CuMg2IrO6 (P21/c) | r²SCAN | computed electronic band gap: 0.00 eV
V3GaC2 (P63/mmc) | PBEsol | ρ_calc: 6.42 g/cc | E_compound − E_competing phases: -1 meV per atom | density of states at the Fermi energy: 0.55 per eV per atom
Ag16Ga8B8TeSe31 (P1) | HSE06 | computed electronic band gap: 1.86 eV
mullite-type Bi2Ga4O9 | HSE06 | computed direct band gap: 4.22 eV; vs measured: band gap = 2.75 eV (powder)
chalcopyrite MgSnSb2, (211) facet | r2SCAN+rVV10 | specific surface energy: 0.64 J/m^2
NiGa7Al24N32 (Cm) | r²SCAN (remark: the magnetic order is undecided) | net magnetization: 0.05 μB/atom
Ga2GeTe4 (I-4), start: r²SCAN | G0W0@r2SCAN | min. E_g^dir (G0W0, r2SCAN start): 1.66 eV | minimum direct gap minus fundamental gap from G0W0 on top of r2SCAN: 0.93 eV
CrRu3 (P63/mmc), (10-10) surface | r²SCAN | specific surface energy: 2.69 J/m^2
Sm2PdO4 (I4/mmm) | r²SCAN (remark: 4f moments left out) | net magnetization: 0.00 μB/atom
half-Heusler ScPtSb (F-43m) | r²SCAN | ρ_calc: 9.38 g/cc | E_compound − E_competing phases: -265 meV per atom | energy of cohesion: 5.39 eV per atom
Cu2ZnSiTeS3 (Cm) | r²SCAN | net magnetization: 0.00 μB/atom
SrCa(CO3)2 (Pmc21) | r²SCAN | ρ_calc: 3.34 g/cc | E_compound − E_competing phases: 3 meV per atom | energy of cohesion: 6.06 eV per atom